Computed values

* Hg2SiO4 [Pnma]: HSE06 net magnetic moment 0.00 μB/atom
* WTa8 [I4/mmm]: the Boltzmann equation for a metal (r2SCAN, scaled by Ziman's formula, with PBEsol's spin-orbit correction) phonon-limited resistivity at 77 K by Ziman's formula in r2SCAN, with any correction for spin-orbit coupling 3.59 μΩ cm
* (20-1)-oriented α-Ga4GeO8 surface: r2SCAN surface energy 0.90 J/m2
* niobium indium carbide MAX phase [P6_3/mmc]: r2SCAN volume 15.8 Å³/atom
* zinc-blende Ge0.5Si0.5, temperature: 800: HSE06 lattice thermal conductivity in its best direction at 800 K by the Boltzmann equation in HSE06 45.81 W/(m K), mean lattice thermal conductivity with one isotope of each element at 800 K by the Boltzmann equation in HSE06 52.26 W/(m K), share of the heat-carrying phonons' scattering that is by four-phonon collisions at 800 K by the Boltzmann equation in HSE06 31.3 %, free path beyond which half of the heat is carried at 800 K by the Boltzmann equation in HSE06 235.0 nm, lattice thermal conductivity along a at 800 K by the Boltzmann equation in HSE06 45.81 W/(m K), lattice thermal conductivity along b at 800 K by the Boltzmann equation in HSE06 45.81 W/(m K)
* SnTi3O8 [P2]: HSE06 lattice thermal conductivity in its best direction at 300 K by the Boltzmann equation in HSE06 9.07 W/(m K)
* (10-12)-oriented alpha-gadolinium surface: r2SCAN work function 3.07 eV; vs measured: Gd (hcp, P63/mmc): work function 3.1 eV
* La4Ti5Te3O24 [P1]: r2SCANh formation energy -2.86 eV/atom
* cubic gallium phosphide: HSE06 calculated least direct gap 2.72 eV, density 4.09 g/cm³, energy above competing phases -453 meV/atom; vs measured: smallest direct gap 2.78 eV (298 K, at zone centre), density 4.138 g/cm³ (zinc blende)
* chalcopyrite AGSe [I-42d]: r2SCAN calculated least direct gap 0.84 eV; vs measured: band gap 1.7 eV (optical absorption edge)
* Cu3GeSe4 [I-42m]: r2SCAN density 5.70 g/cm³, energy above competing phases -15 meV/atom, cohesive energy 3.52 eV/atom, states at Fermi level 0.52 per eV per atom
* ScHf3Si4 [Pm]: phonons alone in r2SCAN, at 300 K mean free path of electrons at 300 K in r2SCAN 7.5 nm
* wolframite-type manganese molybdate: Boltzmann equation in the hybrid HSE06 (remark: without scattering by spins) ratio of the best direction's lattice thermal conductivity to the worst's at 300 K by the Boltzmann equation in HSE06 3.06, lattice thermal conductivity in its worst direction at 300 K by the Boltzmann equation in HSE06 1.56 W/(m K), mean lattice thermal conductivity at 300 K by the Boltzmann equation in HSE06 3.10 W/(m K)
* W4BaO12 [Im-3m]: Boltzmann equation in r2SCAN share of the lattice thermal conductivity that is tunnelling between modes at 300 K by the Boltzmann equation in r2SCAN 4.66 %, mean width of the phonons, as a share of their frequency, at 300 K by the Boltzmann equation in r2SCAN 1.31 %
* L12 Pt3Y [Pm-3m]: PBEsol formation energy -0.99 eV/atom; vs measured: formation enthalpy -347.6 kJ/mol (direct synthesis calorimetry)
* FeNi2O4 [Fd-3m]: r2SCAN net magnetic moment 0.29 μB/atom
* Ba3Au8 [C2/m]: r2SCAN net magnetic moment 0.00 μB/atom
* (01-12)-oriented Cu2Y2Se surface [R-3m]: r2SCAN+D4 surface energy 1.19 J/m2
* Ga2Y5Sb2 [Cmce]: r2SCAN+rVV10 largest atomic moment 0.13 μB, magnetisation 0.05 T, size of the spin polarisation at Fermi level 76 %, lead of parallel spins over the best other order 9 meV per magnetic atom
* VAlO3 [R-3], temperature: 300: HSE06 (remark: without scattering by spins) lattice thermal conductivity in its best direction at 300 K by the Boltzmann equation in HSE06 22.93 W/(m K), mean lattice thermal conductivity with one isotope of each element at 300 K by the Boltzmann equation in HSE06 21.61 W/(m K), lattice thermal conductivity along a at 300 K by the Boltzmann equation in HSE06 20.76 W/(m K), lattice thermal conductivity along b at 300 K by the Boltzmann equation in HSE06 20.88 W/(m K), lattice thermal conductivity along c at 300 K by the Boltzmann equation in HSE06 22.48 W/(m K)
* AlCuSeS [I2_12_12_1]: B3LYP (remark: without LO-TO splitting) highest zone-center phonon frequency 401 cm-1
* (301)-oriented Al4V2Sc surface [I4/mmm]: r2SCAN surface energy 1.96 J/m2
* ZnLaSbO [P4/nmm], temperature: 300: r2SCAN lattice thermal conductivity along c at 300 K by the Boltzmann equation in r2SCAN 1.41 W/(m K)
* AlNb5 [Cmmm]: r2SCAN density 7.71 g/cm³, energy above competing phases 43 meV/atom, cohesive energy 6.09 eV/atom, states at Fermi level 0.84 per eV per atom
* Sr2AsBr [R-3m]: r2SCAN+rVV10 calculated band gap 1.66 eV
* HfCa2O4 [Pbam]: HSE06 lattice thermal conductivity in its best direction at 300 K by the Boltzmann equation in HSE06 13.97 W/(m K)
* Al2TeSe2 [I4_1md]: AMSET without the carriers' screening of phonons (r2SCAN's bands fitted to HSE06's, with spin-orbit coupling) share of polar phonons in the pure crystal's scattering of holes at 900 K 93 %, ratio of the best axis's peak power factor with holes at 900 K by AMSET to the worst axis's at that doping 1.3, peak power factor with holes at 900 K by AMSET along the best axis 2.8 μW/(cm K²), conductivity with 10¹⁹ holes per cm³ at 900 K by AMSET 1 S/cm, mobility with 10¹⁹ holes per cm³ at 900 K by AMSET 1 cm²/(V s)
* ZnY2BaO5 [I4/mcm]: r2SCAN bulk modulus 139 GPa
* GdNaSe2 [R-3m]: r2SCAN largest atomic moment 6.99 μB, magnetisation 0.00 T, lead of parallel spins over the best other order -2 meV per magnetic atom
* AlIn2P3 [I-4m2]: r2SCAN lattice thermal conductivity along a at 300 K by the Boltzmann equation in r2SCAN 38.30 W/(m K), lattice thermal conductivity along b at 300 K by the Boltzmann equation in r2SCAN 38.30 W/(m K), lattice thermal conductivity along c at 300 K by the Boltzmann equation in r2SCAN 26.49 W/(m K), free path beyond which half of the heat is carried at 300 K by the Boltzmann equation in r2SCAN 536.2 nm, mean lattice thermal conductivity with one isotope of each element at 300 K by the Boltzmann equation in r2SCAN 34.46 W/(m K), share of the heat-carrying phonons' scattering that is by four-phonon collisions at 300 K by the Boltzmann equation in r2SCAN 10.9 %
* In3Sr4 [R-3]: r2SCAN density 4.68 g/cm³, energy above competing phases 46 meV/atom, cohesive energy 2.51 eV/atom, states at Fermi level 0.59 per eV per atom
* V3B4 [Immm]: r2SCAN phonon-limited resistivity at 300 K along the best direction 8.72 μΩ cm